Simulation summary

1. gallium phosphide GaP, (110)-oriented film, thickness ≈ 8 Å: vdW-DF-C09 theoretical direct band gap 1.806 eV
2. TiO2-B, (100)-oriented surface, t_film = 11.7 Å: PBE mean NN distance 1.850 Å, distance between the top and bottom atomic planes of the slab 10.17 Å, minimum atomic pair distance r_min 1.732 Å
3. Cd8SSeTe6 [Pmm2]: r2SCAN V/N 33.1 Å3/atom
4. hafnium tin sulfide HfSnS4 [Imma, orthorhombic], (110)-oriented surface, t_film = 7.7 Å: PBEsol mean NN distance 2.439 Å, distance between the top and bottom atomic planes of the slab 5.893 Å, minimum atomic pair distance r_min 2.400 Å
5. titanium vanadium germanide TiVGe2 [Imm2, orthorhombic], (100)-oriented surface, t_film = 6.4 Å: PET-MAD-S 1.6 (machine-learned potential) E_surf 1.76 J m-2
6. scandium indium gallium oxide ScIn2GaO6 [R3, rhombohedral], Ga-site Sn, 1 out of 4: PBE substitution energy 1.46 eV
7. indium aluminum oxide InAlO3 [R32, rhombohedral], In-site Pb, 1 out of 8: SevenNet-0 (machine-learned potential) substitution energy 2.37 eV
8. ordered GaP0.5Sb0.5 [R-3m, rhombohedral], (11-20)-oriented surface, t_film = 7.4 Å: optB88-vdW vacuum work function 4.45 eV
9. CdZnSSe [P3m1, trigonal], (11-20)-oriented surface, t_film = 8.2 Å: PBE theoretical direct band gap 1.904 eV [expt.: Cd0.5Zn0.5S0.5Se0.5 (wurtzite, P63mc): band gap 2.43 eV (film, 300 K, optical transmission)]
10. Bi3SbSeTe5 [Cm, monoclinic]: r2SCAN+rVV10 CBM effective mass 0.14 mₑ
11. MgZnO2 [R-3m], (10-10) surface, 5.2 Å film: PBEsol EA 3.39 eV
12. C54 TiGe2, (100)-oriented surface, t_film = 5.0 Å: MS2 (remark: doubtful: it includes the strain energy of another functional's geometry) E_surf 1.73 J m-2